How well do first-principles methods describe Heusler ScCu2In (Fm-3m)?

### Lattice constant a
| source | value | notes |
|---|---|---|
| PBEsol | 6.317 Å | calculated |
| r²SCAN | 6.362 Å | calculated |
| PBE | 6.43 Å | calculated |
| measured | 6.362 Å | MnCu2Al type |

### Volume
| source | value | notes |
|---|---|---|
| SevenNet-0 (machine-learned potential) | 16.49 Å³/atom | calculated |
| MS-PBEl | 16.21 Å³/atom | calculated |
| LDA | 15.13 Å³/atom | calculated |
| PET-OMat-S (machine-learned potential) | 16.45 Å³/atom | calculated |
| r²SCAN | 16.09 Å³/atom | calculated |
| r²SCAN+D3(BJ)-ATM+SOC | 15.87 Å³/atom | calculated |
| HSE12s | 16.54 Å³/atom | calculated |
| HSE06 | 16.42 Å³/atom | calculated |
| LDA+U | 15.15 Å³/atom | calculated |
| MACE-MPA-0 (machine-learned potential) | 16.68 Å³/atom | calculated |
| PET-MAD-S 1.6 (machine-learned potential) | 16.03 Å³/atom | calculated |
| PBE | 16.61 Å³/atom | calculated |
| LDA+SOC | 15.22 Å³/atom | calculated |
| PBEsol | 15.75 Å³/atom | calculated |
| measured | 16.09 Å³/atom | diffraction |